optB88-vdW run on indium(II) selenide (space group R3m), freestanding sheet, 1 layer finished: electron affinity = 4.65 eV; vs lab value: InSe (layered, R3m): electron affinity = 4.45 eV (few layers)
r2SCAN meta-GGA run on wurtzite GaN (space group P63mc), (10-10) surface, 8.4 Å film finished: electron affinity = 4.05 eV; vs lab value: electron affinity = 4.06 eV ((10-10) face, scanning tunnelling spectroscopy in vacuum)
DFT (PBEsol) run on delta3-molybdenum mononitride, v_Mo[0] center (site 1 of 2), 32-atom cell, N-rich finished: defect formation energy = 0.21 eV
PBE+D3(BJ) run on BiS3Sb3Te3 (space group Cm), freestanding sheet, 2 layers (remark: doubtful: the gap is so narrow that the bands may be inverted) finished: hole mass (harmonic mean over directions) = 0.565 m_e
DFT-LDA run on ZrLiSiAs (space group P4/nmm), (100) surface, 7.3 Å film finished: density of states within about 0.2 eV of the Fermi level = 0.484 states/eV per atom
r²SCAN+rVV10 run on FeKSe2 (space group C2), v_Se[0] center, 32-atom cell finished: net spin moment of the cell = 0.000 μB, largest spin moment on one atom = 3.364 μB
PBE0@PBE run on β-gallium sesquioxide, (1 0 0) facet, 6.1 Å film finished: electron affinity = 4.34 eV; vs lab value: electron affinity = 4 eV (single crystal, (100) face, photoemission spectroscopy)
DFT (PBE) run on C3Hf2Zr (space group Immm) (remark: doubtful: it includes the strain energy of another functional's geometry) finished: energy of formation = -0.96 eV/atom
DFT-LDA run on Al2Ni (space group Immm) finished: energy of formation = -0.41 eV/atom
HSEsol run on BeSeTeZn (space group P3m1) finished: calculated widest gap near the Fermi level = 2.271 eV, calculated gap between filled and empty levels = 2.271 eV
MACE-MPA-0 (machine-learned potential) run on copper, (1 1 1) facet, 22.6 Å film finished: surface energy = 1.23 J/m2; vs lab value: Cu (Fm-3m): mean surface energy = 1.67 J/m²
MACE-MPA-0 (machine-learned potential) run on Ge2Sc2Te5 (space group P-3m1), v_Sc[0] center, 36-atom cell, from the pure elements (remark: doubtful: it includes the strain energy of another functional's geometry) finished: defect formation energy = 3.62 eV
r²SCAN+rVV10 run on CoPd (space group R-3m), (10-10) facet, 5.4 Å film finished: net moment = 1.16 μB/atom
DFT (PBE) run on Al12As8P3Sb (space group Cm) finished: density = 3.377 g/cm³, mean distance to the nearest neighbour = 2.440 Å, lattice constant a = 13.40 Å, lattice constant b = 12.13 Å, lattice constant c = 6.992 Å, β of the conventional cell = 100.1 °
DFT (PBEsol) run on H6MgSr2, (10-10)-oriented film, about 9 Å thick (on the ordered crystal's own axes), with Cl for the outermost H finished: calculated smallest direct gap = 2.104 eV
rev-vdW-DF2 run on HfSSe5Sn2 (space group Cm), freestanding sheet, 1 layer (remark: doubtful) finished: ionization energy = 6.05 eV